Computed values

WNbTe4, freestanding sheet / r²SCAN / work function: 5.0 eV
tetragonal GaScAl2O6 (space group I-42m, no. 121) / PBEsol / V/N: 9 Å3/atom
trigonal MgZnO2 (space group P3m1, no. 156) / LDA (VWN) (remark: doubtful: it includes the strain energy of another functional's geometry) / energy per atom referenced to the orthorhombic Cmmm polymorph (form 1): -33.87 meV/atom
orthorhombic Mn2Fe5Ni (space group Amm2, no. 38) / PBEsol / density of states within about 0.2 eV of the Fermi energy: 1.605 states/eV per atom / electron spin polarization in an energy window around EF: 4.31 % / largest single-site spin moment (m_max): 2.100 μB
trigonal SiGe (space group P3m1, no. 156) / GFN1-xTB (tight binding) (remark: without LO-TO splitting) / highest optical phonon frequency at Γ: 386 1/cm; vs experiment: Si0.5Ge0.5 (diamond-type random alloy, Fd-3m): highest zone-centre phonon = 490 cm⁻¹ (film, 300 K, Raman scattering)
tetragonal Al2TaNbO8 (space group I-4, no. 82) / SevenNet-l3i5 (machine-learned potential) (remark: without LO-TO splitting) / highest optical phonon frequency at Γ: 779 1/cm
monoclinic Au3InSb (space group P2/m, no. 10), -1.5% uniaxial strain parallel to [001] / PBEsol / V/N: 22 Å3/atom
rhombohedral NaBiTe2 (space group R-3m, no. 166) / LAK (remark: doubtful: it includes the strain energy of another functional's geometry) / energy relative to the P4/mmm phase: -119.4 meV/atom
zinc-blende InP (space group F-43m, no. 216), ε_biax = -2% in the (001) plane / PBE / V/N: 26 Å3/atom; vs experiment: unstrained InP (F-43m): volume = 25.03 Å³/atom (diffraction)
In4TeS3, freestanding sheet, in-plane εxx = εyy = +3% / PBE / E(ε) − E(0): 9.657 meV/atom / mean in-plane stress (σxx + σyy)/2 (negative in compression): 0.879 N/m
hexagonal W3VS8 (space group P-6m2, no. 187) / PBE+D3(BJ) / E_f: -1.0 eV atom⁻¹
orthorhombic CsO (space group Immm, no. 71), uniaxially strained by +3% along [001], zero transverse strain / WC / conduction-band effective mass: 0.60 m_0
trigonal YLuAl2O6 (space group P-3m1, no. 164), ε_biax = -1.2% in the (0001) plane / PBEsol / lowest Γ-point phonon frequency excluding acoustic modes (imaginary reported as negative): 95.18 1/cm
rhombohedral VMn2Co6Pd3 (space group R-3m, no. 166) / PBE / largest single-site spin moment (m_max): 2.830 μB
monoclinic NaO3Cl (space group P2_1/m, no. 11) / PBEsol+D3 / V/N: 13 Å3/atom; vs experiment: NaO3Cl (P21/c): volume = 14.67 Å³/atom (diffraction)
monoclinic TiPt3Si3Ge (space group Pm, no. 6), -1% uniaxial strain parallel to [010] / PBE / distance from Pt to its farthest first-shell neighbor: 2.952 angstrom / avg. transverse strain εT: 0.325 %
RuCoPdNi (space group Pmmm) / PBE / ρ: 10.40 g/cm3 / mean NN distance: 2.586 angstrom / unit cell dimension a: 3.539 angstrom / unit-cell parameter b: 3.770 angstrom / unit-cell parameter c: 3.889 angstrom / average Ru-site bond length (12 nearest neighbors): 2.641 angstrom
cubic Eu3CdO4 (space group Pm-3m, no. 221) / PBE / elastic modulus C44: 44.54 GPa / largest single-site spin moment (m_max): 6.537 μB / isotropic Poisson ratio (VRH): 0.281 / aggregate compressional wave velocity VP: 4.418 km s⁻¹ / S-wave velocity of the polycrystalline material: 2.440 km s⁻¹ / Debye temperature from elastic constants: 321.2 K
monoclinic Pb2GeSi5 (space group Cm, no. 8) / PET-OMat-S (machine-learned potential) (remark: without LO-TO splitting) / highest optical phonon frequency at Γ: 417 1/cm
rhombohedral GaIn3O6 (space group R3, no. 146) / r²SCAN / conduction-band effective mass: 0.20 m_0
CdVO2Se (space group P4/mmm) / PBE / magnetic moment per atom: 0.2 μB per atom
monoclinic Zn4AlVO8 (space group P2/m, no. 10), +0.8% uniaxial strain parallel to [001] / MACE-MPA-0 (machine-learned potential) / V/N: 11 Å3/atom
cubic CsTlBr3 (space group Pm-3m, no. 221), +3% uniaxial strain parallel to [110] / PBE / V/N: 41 Å3/atom
CdHgSTe (space group P3m1), +1.6% biaxial strain in the (0001) plane / PBEsol / unit cell dimension a: 4.443 angstrom / unit-cell parameter c: 7.079 angstrom / ρ: 6.487 g/cm3 / mean NN distance: 2.618 angstrom / shortest Cd–neighbor distance in the first coordination shell: 2.522 angstrom / distance from Cd to its farthest first-shell neighbor: 2.775 angstrom
orthorhombic Pb2ZrTiO6 (space group Pmm2, no. 25) / revPBE (remark: doubtful) / conduction-band effective mass: 1.07 m_0
rhombohedral CdZnS2 (space group R3m, no. 160), strained +3.38% in shear between [11-20] and [1-100] / PBEsol+D3(BJ) / calculated band gap: 1.1 eV
hexagonal Li3N (space group P6/mmm, no. 191), ε_biax = +1% in the (0001) plane / GW (G0W0@PBEsol) / calculated lowest direct bandgap: 2.044 eV
hexagonal YMg2 (space group P6/mmm, no. 191) / revTPSS / D(EF): 0.706 states/eV per atom / mean Fermi velocity ⟨vF⟩: 4.531 10⁵ m/s
In2TeSe, freestanding sheet / LDA (remark: doubtful) / ionization potential: 5.6 eV
cubic Al (space group Fm-3m, no. 225) / PBEsol / density of states within about 0.2 eV of the Fermi energy: 0.385 states/eV per atom / mean Fermi velocity ⟨vF⟩: 14.93 10⁵ m/s / modulus of rigidity (Hill average): 35.02 GPa / VRH Young's modulus: 92.06 GPa / energy relative to hcp: -35.98 meV/atom / isotropic Poisson ratio (VRH): 0.315; vs experiment: shear modulus = 26 GPa (bulk), Young's modulus = 70 GPa (thin rod), Poisson's ratio = 0.34 (face-centered cubic)
LiFeS2 (space group C2/m) / PET-OMat-S (machine-learned potential) (remark: not the ground state) / Debye temperature from elastic constants: 409.6 K
monoclinic WSTe (space group Cm, no. 8) / LDA (remark: doubtful) / conduction-band effective mass: 0.55 m_0